DFT results

At the MACE-MPA-0 (machine-learned potential) level, BaPbSn₂O₆ (P4/mmm) (remark: without LO-TO splitting) shows a highest Γ-point phonon frequency of 699 cm-1.
According to PBE, InGa₃As₄ (R3m) has a volumetric mass density of 5.131 g/cc, an average nearest-neighbor distance of 2.508 Å, a unit-cell edge length a of 4.145 Å, a unit-cell edge length c of 40.70 Å and a mean distance between the arsenic site and the 4 closest atoms of 2.541 Å.
According to PBEsol, Fe₄GeSi₃ (R3) (+3% biaxial strain in the (0001) plane) has an energy relative to the unstrained structure of 26.92 meV atom⁻¹ and an average in-plane normal stress (+ tensile, − compressive) of 12.30 GPa.
At the PET-MAD-S 1.6 (machine-learned potential) level, Na₃LiS₄ (P6̄m2) (-3% uniaxial strain along [0001]) shows a volume of 20.4 Å3/atom.
At the PBE level, cubic NiO (+0.8% biaxial strain in the (110) plane) (remark: not the ground state) shows a volumetric mass density of 6.581 g/cc, an average nearest-neighbor distance of 2.106 Å, a minimum first-shell coordination distance d_min of Ni of 2.106 Å and a distance from Ni to its farthest first-shell neighbor of 2.125 Å. Experimentally, unstrained NiO (Fm-3m) has a density of 6.69 g/cm³ (293 K).
At the PET-MAD-S 1.6 (machine-learned potential) level, W₃Ta (P2/m) shows a volume of 16.4 Å3/atom.
At the LDA (VWN) level, Pr₂CuO₄ (I4/mmm) shows a density of states N(E) averaged over approximately EF ± 0.2 eV of 2.575 states/eV per atom, a spin polarisation in the vicinity of the Fermi level of 97.36 % and a max. atomic spin moment ms of 1.734 μB. As measured, Pr2CuO4 (I4/mmm) has an ordered moment of 0.4 μB (for Cu, neutron diffraction).
According to WC, h-MgO (P6₃/mmc) has a calculated energy gap of 3.27 eV. In the lab, MgO (rock-salt, Fm-3m) shows a band gap of 7.8 eV (approximate).
At the LDA level, PdNiGeSi (Pm) (remark: doubtful: it includes the strain energy of another functional's geometry) shows an E_f of -0.47 eV per atom.
At the PW91 level, B2 MgAg (Pm3̄m) shows a bulk modulus K of 67 GPa. Experimentally, it has a bulk modulus of 68.6 GPa (beta', single crystal, 77 K, from single-crystal elastic constants).
At the SevenNet-l3i5 (machine-learned potential) level, SnSi₅Ge₆ (P3m1) (-1.5% biaxial strain in the (0001) plane) shows a volume of 22.8 Å3/atom.
At the PBEsol level, NaVO2 (C2/m) (+2.4% biaxial strain in the (100) plane) shows a density of states N(E) averaged over approximately EF ± 0.4 eV of 0.596 states/eV per atom, a max. atomic spin moment ms of 1.471 μB, an energy relative to the unstrained structure of 8.458 meV atom⁻¹ and an average in-plane normal stress (+ tensile, − compressive) of 5.679 GPa. As measured, unstrained NaVO2 (C2/m) has an ordered moment of 0.98 μB (powder, for V).
According to PBEsol, L10 TiGa (+2.4% biaxial strain in the (001) plane) has a volume of 15.4 Å3/atom.
According to rVV10, CdZn₃S₂Se₂ (R3m) has a hole eff. mass (directional harmonic avg.) of 0.242 m₀.
According to PBE+D3(BJ), CdI2-type HfSe₂ has a G_VRH of 26.83 GPa, a Young's modulus E in the Hill approximation of 64.53 GPa, a C11 of 119.1 GPa, a C12 of 22.87 GPa and a C13 of 8.59 GPa.
At the PBE level, Cu₂ZnSnS₄ (I4̄2m) (+1.5% uniaxial strain along [001], other dimensions held) shows an average nearest-neighbor distance of 2.356 Å, a minimum first-shell coordination distance d_min of Zn of 2.388 Å and a distance from Zn to its farthest first-shell neighbor of 2.388 Å.
According to r2SCAN, Mn4SnSiO8 (I-4m2) has a calculated lowest unoccupied minus highest occupied band energy on the Brillouin-zone sampling grid (can exceed the band gap, 0 if smaller than 0.1 eV) of 0.71 eV.
According to WC, Ba₂ZrRuO₆ (C2/m) (on the lattice of Sr2ZrRuO6) has a magnetic moment of 0.20 μB per atom.
At the PET-OMat-S+D3(BJ) (machine-learned potential) level, Li₂GeO₃ (Cmc2₁) (+0.5% biaxial strain in the (010) plane) (remark: without LO-TO splitting) shows a highest Γ-point phonon frequency of 772 cm-1.
According to MACE-MPA-0 (machine-learned potential), bütschliite K₂CaC₂O₆ (-3% biaxial strain in the (0001) plane) has a volume of 14.3 Å3/atom. In the lab, unstrained K2CaC2O6 (R-3m) shows a volume of 13.83 Å³/atom (diffraction).
At the PBE level, a two-dimensional structure of SnSSe shows an average in-plane Young's modulus of the sheet of 60.42 N/m.
At the GFN1-xTB (tight binding) level, Ge₃C (P6₃mc) (remark: without LO-TO splitting) shows a highest Γ-point phonon frequency of 530 cm-1.
At the PET-OMat-S (machine-learned potential) level, Ag₄CuNiSn₂ (Pm) (-3.6% biaxial strain in the (010) plane) shows an energy relative to the unstrained structure of 13.53 meV atom⁻¹ and an average in-plane normal stress (+ tensile, − compressive) of -3.878 GPa.
According to PBE, ZrMoCSn (Pmm2) has an E_f of 0.71 eV per atom.